First-principles data

Task: estimate the GGA-PBE result for Mg2O12PbS3 (P6_3/m).
Answer: electron band mass 1.60 m_e

Q: What does LDA give for a 2D slab of O2PbZn (P4mm) (2L) (remark: doubtful)?
A: The EA is 3.3 eV.

Q: What does HSE06@PBE give for ordered Si0.5Ge0.5(0001) (P6_3/mmc) (12.8 Å thick hydrogen-passivated film)?
A: The ionization potential is 4.9 eV.

Task: estimate the GGA-PBEsol result for SSn(010) (Pnma) (4.0 Å slab).
Answer: theoretical band gap 1.2 eV
When bulk SSn (herzenbergite, Pnma) is measured, the band gap is 1.1 eV (indirect).

Task: estimate the r²SCAN result for Al3As4B (P-43m).
Answer: atomic volume 20 Å^3/atom

Task: estimate the LDA result for the (11-20) surface of GaInPSb (R3m) (8.5 Å film).
Answer: EA 4.2 eV

Task: estimate the r²SCAN result for neutral antisite C on the B sublattice (C_B) (next to 5 B and 1 C) in rhombohedral B13C2 (30 atoms per supercell) (remark: doubtful: the average over energy may be far from the value at the Fermi level itself, and can even change the other way).
Answer: DOS near EF (about ±0.4 eV) 0.136 states/eV per atom

Task: estimate the LDA result for Be substituting for B in zinc-blende BP (F-43m) (1 in 27) (remark: doubtful).
Answer: net spin magnetic moment per cell 0.000 μ_B and largest local magnetic moment (spin contribution) 0.000 μ_B

Task: estimate the WC result for Co3Ga(0001) (P6_3/mmc) (6.1 Å slab).
Answer: WF 4.8 eV

Q: What does HSE06@PBE give for the (100) surface of AlGa2N3 (Imm2) (6.3 Å film)?
A: The theoretical smallest direct gap is 3.256 eV.
Experiment gives AlGa2N3 (alloy, P63mc) a band gap of 4.09 eV (film, photoluminescence peak).

Task: estimate the GGA-PBE result for neutral antisite Li on the Y sublattice (Li_Y) in monoclinic LiO2Y (32 atoms per supercell).
Answer: mean radial displacement of the defect's first coordination shell (positive outward) 0.119 Å and greatest distance moved by any host atom 0.492 Å

Q: What does GGA-PBE give for a neutral vacant N site (Va_N) (next to 3 In and 3 Sc) in ordered Sc0.5In0.5N (R-3m) (32 atoms per supercell)?
A: The mean radial displacement of the defect's first coordination shell (positive outward) is 0.037 Å and the greatest distance moved by any host atom is 0.093 Å.

Task: estimate the GGA-PBE result for ordered NbAs0.5P0.5(010) (Imm2) (8.5 Å slab) (remark: doubtful: it includes the strain energy of another functional's geometry).
Answer: specific surface energy 2.5 J/m²

Task: estimate the GGA-PBEsol result for epsilon-H2Ti(101) (12.6 Å slab).
Answer: slab thickness d between the centres of the outermost atoms 11.73 Å and closest atom–atom distance 1.864 Å

Q: What does r²SCAN give for ClCu2Na4S7Ti2 (P3m1) (far configuration) (remark: doubtful)?
A: The DOS near EF (about ±0.4 eV) is 0.311 states/eV per atom.

Q: What does GGA-PBEsol give for a neutral vacant Al site (Va_Al) (site 1 of 3) in Al3O6Ti (R3) (40-atom cell, μi = μi(pure element))?
A: The formation energy is 0.7 eV.

Q: What does GGA-PBEsol give for La2TiMoN4 (P-6m2)?
A: The a-axis lattice constant is 3.149 Å and the unit-cell edge length c is 11.70 Å.

Task: estimate the GGA-PBE result for ordered Mg0.5Zn0.5O (P-4m2).
Answer: a-axis lattice constant 3.284 Å and unit-cell edge length c 4.551 Å

Q: What does LDA give for the (11-20) surface of Al2AsSb (R3m) (14.6 Å film)?
A: The theoretical smallest direct gap is 0.965 eV.

Q: What does GGA-PBEsol give for Cl6Cs2GePb (Fm-3m)?
A: The K0 is 28 GPa.

Task: estimate the PBEsol+D3 result for AlGa3In2N6 (P31m).
Answer: atomic volume 12 Å^3/atom

Task: estimate the GGA-PBE result for B2 AlNi.
Answer: DOS near EF (about ±0.4 eV) 0.428 states/eV per atom

Q: What does r2SCAN+D3(BJ) give for ordered MoS0.5Se1.5 (P3m1)?
A: The a-axis lattice constant is 3.268 Å and the unit-cell edge length c is 12.85 Å.

Task: estimate the HSE06@PBE result for AlGaO3 (R-3).
Answer: theoretical band gap 5.9 eV
As measured, AlGaO3 (alloy, R-3c) has a band gap of 6.45 eV (film, XPS energy-loss onset).

Task: estimate the r²SCAN result for chalcopyrite CuGaS2(110) (I-42d) (7.5 Å slab).
Answer: average nearest-neighbor distance 2.231 Å, slab thickness d between the centres of the outermost atoms 6.291 Å and closest atom–atom distance 2.169 Å

Q: What does LDA give for CuAu-ordered In0.5Ga0.5Sb?
A: The atomic volume is 30 Å^3/atom.

Task: estimate the GGA-PBEsol result for neutral antisite Ta on the Nb sublattice (Ta_Nb) in Nb2O10TaV (P-4) (28 atoms per supercell).
Answer: theoretical largest gap near EF 2.136 eV and theoretical HOMO-LUMO energy gap ΔEHL 2.136 eV

Q: What does PBE+D3(BJ)-ATM give for wurtzite AlAs(11-20) (P6_3mc) (8.0 Å slab)?
A: The theoretical band gap is 1.7 eV.
Measurements on bulk AlAs (F-43m) find a band gap of 2.15 eV (300 K).

Q: What does PET-OMAD-S+D3(BJ) (machine-learned potential) give for W substituting for Ta in KNaTa2O6 (P4/mmm) (1 in 6)?
A: The substitution energy E_sub is 2.7 eV.

Task: estimate the GGA-PBEsol result for Al2InP3 (Imm2).
Answer: theoretical largest gap near EF 1.425 eV and theoretical HOMO-LUMO energy gap ΔEHL 1.425 eV

Task: estimate the MACE-MPA-0 (machine-learned potential) result for Hf2N4VZr (Cmmm).
Answer: aggregate shear-wave velocity VS 3.398 km/s and θD^el 504.7 K

Q: What does GGA-PBE give for MoP4(001) (C2/c) (5.4 Å slab) (remark: doubtful: it includes the strain energy of another functional's geometry)?
A: The specific surface energy is 1.1 J/m².